First-principles data

| formula | space group | case | method | computed direct gap E_g,dir [eV] | experiment |
|---|---|---|---|---|---|
| gallium(II) sulfide (GaS) | - | nanosheet | HSE06@PBE | 3.400 | - |
| arsenic(III) sulfide (As₂S₃) | - | nanosheet, ε_yy = +2%, other strain components zero, y in-plane and ⊥ shortest lattice vector | HSE06@PBE | 3.117 | - |
| ordered Zr₀.₅Ti₀.₅O₂ | No. 65 | - | GW (G0W0 from PBE) | 3.583 | Zr0.5Ti0.5O2 (alloy, Pbcn): band gap = 3.65 eV (diffuse reflectance at room temperature) |
| AuAlO₂ | No. 166 | - | PBE+U | 1.871 | - |
| ordered Ba₀.₅Ca₀.₅ZrO₃ | No. 121 | - | GGA-PBEsol | 3.740 | - |
| ordered InGa₀.₅Al₀.₅O₃ | No. 146 | - | HSE06@PBE | 3.915 | - |
| cadmium(II) bromide (CdBr₂) | No. 186 | - | HSE | 4.025 | CdBr2 (R-3m): band gap = 4.47 eV |
| LiBaTiBiO6 | F-43m | at 12 GPa | PBE+U | 1.247 | - |
| LiInCl₂ | No. 123 | - | HSE | 3.328 | - |
| BaZnAsF | No. 129 | - | vdW-DF-cx | 0.377 | - |
| ordered Na₀.₇₅Li₀.₂₅S | No. 164 | +2.4% (0001) biaxial strain | mBJ | 2.696 | - |
| ordered Sc₀.₅In₀.₅N | No. 12 | shear strain of +1.5% between the [001] and [010] directions | optB88-vdW | 1.498 | - |